DFT results

1. As2MnSe2 [P-3m1]: rMS-RPBEl (remark: doubtful) degree of spin polarisation around EF -21.40 %
2. MnNbZn6 [P4/mmm]: GGA-PBEsol magnetization M 0.24 μ_B/atom
3. aluminium monoselenide [Fm-3m]: SevenNet-l3i5 (machine-learned potential) enthalpy of formation -0.38 eV per atom
4. PtSSe [P2/m], P2/m-type order, 58% pairs of dissimilar atoms: PET-MAD-S 1.6 (machine-learned potential) (remark: doubtful: it includes the strain energy of another functional's geometry) energy per atom referenced to the P2/m-ordered phase with 67% unlike pairs 1.857 meV atom⁻¹
5. CsH5KN [Cm]: optB88-vdW (remark: doubtful) hole conductivity effective mass (directional harmonic mean) 7.180 m_0
6. NbPb2TaY2 [P-4m2]: rev-vdW-DF2 atomic volume 24.1 A^3/atom
7. S4Se2Sn2V [Cm], FM: rVV10 magnetization M 0.10 μ_B/atom
8. C7H5NO5 [P-1], -1.6% (100) biaxial strain: optB88-vdW calculated direct gap Eg,dir 2.591 eV
9. cubic antiperovskite OSnSr3: HSE atomic volume 27.4 A^3/atom
10. cadmium silicon diarsenide [Pmn21]: GGA-PBEsol DOS within ~0.4 eV of EF 0.129 states/eV per atom, energy difference ΔE with respect to the I-42d ordered configuration 81.02 meV atom⁻¹
11. NaCl-type indium(II) selenide, under 1.5 GPa pressure: GGA-PBEsol DOS within ~0.2 eV of EF 0.463 states/eV per atom, avg. Fermi velocity vF 9.150 10⁵ m/s
12. C6H9N3Se2 [P21]: r2SCAN+D3(BJ) enthalpy of formation -0.05 eV per atom
13. In3GaTeSe3 [R3m]: r2SCAN+D3(BJ) effective mass of electrons 0.11 m_0
14. GeLa2Lu2OSi [Cmcm]: SevenNet-l3i5 (machine-learned potential) bulk modulus B 95 GPa
15. As5BGa3In [R3m]: mBEEF DOS within ~0.2 eV of EF 0.026 states/eV per atom
16. Cl6Mg2Pb [P-31m], +1.5% (0001) biaxial strain: HSE06+BSE binding energy of the lowest zero-momentum exciton 0.800 eV, lowest bright exciton energy 4.457 eV, index of refraction at 589 nm (excitons included) 2.077
17. Cu5Co7 [P3m1]: BLYP DOS within ~0.4 eV of EF 0.848 states/eV per atom, degree of spin polarisation around EF -49.56 %, highest spin magnetic moment among all atomic sites 1.552 μ_B
18. C16H4Cl4N4 [P-1], under 0.5 GPa pressure: r²SCAN calculated Eg 1.77 eV
19. Ba2InO4 [I4/mmm]: r²SCAN enthalpy of formation -2.26 eV per atom
20. RbKNaSb [P-3m1]: r²SCAN effective mass of electrons 0.16 m_0
21. F6MoNi [R-3]: r²SCAN magnetization M 0.00 μ_B/atom
22. NaAu3MnTe4 [P-43m]: LDA magnetization M 0.35 μ_B/atom
23. fluorite-type AuGa2: GGA-PBEsol C44 26.48 GPa, νH 0.398, polycrystalline longitudinal sound velocity 3.367 km s⁻¹, S-wave velocity of the polycrystalline material 1.384 km s⁻¹, ΘD (elastic) 175.6 K [measured: Debye temperature = 192 K (calorimetric, specific heat at 1.4-4.2 K)]
24. 1T-tin(IV) selenide [P-3m1], +1.5% (10-10) biaxial strain: HSE06+D3 calculated Eg 1.35 eV [measured: unstrained SnSe2 (P-3m1): band gap = 1.05 eV (approximate value)]
25. C4H6Cl10Ge4 [P-1], -0.5% uniaxial strain along [010]: HSE06+D3 atomic volume 20.6 A^3/atom
26. AgO7S2Ta [Cmcm]: evGW@r2SCAN calculated direct gap Eg,dir 5.360 eV, median of the optical transition energies 11.57 eV
27. Ru2CoNiSi4 [Cmmm], +1% biaxial strain in the (010) plane: SevenNet-0 (machine-learned potential) atomic volume 12.1 A^3/atom
28. ZrSc2Ti3Sn3 [Amm2]: BEEF-vdW atomic volume 21.3 A^3/atom
29. Ga12W [Im-3]: SevenNet-l3i5 (machine-learned potential) enthalpy of formation 0.01 eV per atom
30. As3Li4MnO12V [P1]: PBEsol+SOC (remark: doubtful: the gap is so narrow that the bands may be crossed or inverted) calculated Eg 0.04 eV
31. ordered GaSb0.25As0.75 [Cmc21]: PET-OMat-S+D3(BJ) (machine-learned potential) atomic volume 24.3 A^3/atom
32. Lu3Ni2Pd [P4/mmm], +2% (100) biaxial strain: HSE atomic volume 19.4 A^3/atom